First-principles data

compound; space group; system; experiment; theory; remark; electron affinity [eV]
rhombohedral Ga2TeSe; R3m, rhombohedral; 2D sheet, 3 layers; -; PW91; doubtful; 4.90
rhombohedral PbSnTe2(11-20); R-3m, rhombohedral; 9.0 Å film; -; HSE06@PBE; -; 3.72
BiSbSeTe2; -; 2D sheet; -; DFT-PBE; -; 4.49
HfZrO4; I-4m2; (100) surface, 8.0 Å film; -; DFT-PBEsol; -; 2.85
orthorhombic copper germanium selenide(100); Imm2, orthorhombic; 4.0 Å film; -; DFT-r2SCAN; -; 4.08
beta-silicon nitride(0001); -; 7.3 Å film; Si3N4 (amorphous): electron affinity = 2 eV; DFT-PBEsol; -; 3.94
cadmium silicon arsenide (CdSiAs2); -; thin (11-20)-oriented layer, about 8 Å thick (on the ordered crystal's own axes), with Bi for the outermost As; -; HSEsol; -; 4.13
MoCrO5S; Pm; sheet, 2 layers; -; HSEsol; doubtful; 7.44
In2PAs; Pmn21; (100) surface, 6.4 Å film; -; DFT-PBEsol; -; 4.49
Ir2SbAsS2; P21; (001) surface, 5.9 Å film; -; DFT-PBE; -; 4.44
rhombohedral BiSbSe2Te; R3m, rhombohedral; 2D sheet, 1 layer; -; r²SCAN+D3(BJ); -; 4.62
monoclinic silicon carbide (SiC); C2/m, monoclinic; (100) face, 14.9 Å film; SiC (6H, P63mc): electron affinity = 3.45 eV; DFT-HSE06; -; 3.18
rutile GeO2; P42/mnm; (100) surface, 4.5 Å film; -; PBE+D3(BJ); -; 6.10
Mg4I3Br5; -; 2D sheet; -; HSE06@PBE; -; 1.90
wurtzite ZnO; P63mc; (10-10) surface, 5.7 Å film; electron affinity = 4.6 eV ((10-10) face); DFT-PBEsol; -; 4.33
hexagonal lanthanum scandate (LaScO3); P6_3/mmc, hexagonal; (10-10) face, 9.7 Å film; -; DFT-PBEsol; -; 2.37
orthorhombic InGa2P3(010); Imm2, orthorhombic; 17.7 Å film; -; HSE06@PBE; -; 4.19
tetragonal LiBGeO4(100); I-4, tetragonal; 6.8 Å film; -; DFT-PBEsol; -; 3.31
rhombohedral gallium(II) sulfide (GaS); R-3m, rhombohedral; 2D sheet, 3 layers; -; PBE+D3; -; 4.01
griceite (lithium fluoride); -; (110) face, 9.9 Å film; LiF (Fm-3m): electron affinity = 1 eV (nanostructure, 15 nm nanocrystalline film on Si(001), not epitaxial, (e); DFT-PBEsol; -; 0.96
Ta2O5; Pmmn; (010) surface, 13.0 Å film; Ta2O5 (phase not stated): electron affinity = 3.2 eV; DFT-PBE; -; 4.60
InAlN2; Pna21; (010) surface, 6.6 Å film; -; DFT-r2SCAN; -; 4.06
tetragonal Cd2ZnSSe2(100); I-4m2, tetragonal; 10.5 Å film; -; r²SCAN+D3(BJ); -; 4.08
rhombohedral In4AlPAs4(11-20); R3m, rhombohedral; 4.3 Å film; -; DFT-r2SCAN; -; 3.53
hexagonal caesium cadmium bromide(10-10); -; 19.8 Å film; -; HSE06@PBE; -; 2.43
hieratite (potassium fluorosilicate); -; (110) face, 8.6 Å film; -; DFT-PBE; -; 1.47
K2NiF4-type barium orthoplumbate(001); -; 19.9 Å film; -; HSE06@PBE; -; 2.54
monoclinic ScInN2(010); C2/m, monoclinic; 8.1 Å film; -; DFT-r2SCAN; -; 4.07
magnesium metasilicate ilmenite(0001); -; 13.7 Å film; -; DFT-r2SCAN; -; 0.62
orthorhombic SnGeS2; Pmc2_1, orthorhombic; 2D sheet, 4 layers; -; DFT (LDA); doubtful; 3.58
HfSnO4; C2/m; (100) surface, 10.5 Å film; -; DFT-r2SCAN; -; 3.75
3R-tungsten disulphide; R3m, rhombohedral; 2D sheet, 1 layer; -; HSE06@PBE; -; 3.41